First-principles data

compound  symmetry  system  method  remark  result  measured
NbPt2S2Te4  P3m1, #156  (0001) plane strained biaxially by +1%  r²SCAN  -  density of states within about 0.2 eV of the Fermi energy 0.566 states/eV per atom  -
CrSi2  P6422, #181  (0001) plane strained biaxially by -0.75%  LDA  without LO-TO splitting  top zone-centre optical mode 495 1/cm  CrSi2 (P6222): highest zone-centre phonon 456 cm⁻¹ (the highest Raman-active mode, at 295 K, by Raman spectroscopy, on a single crystal)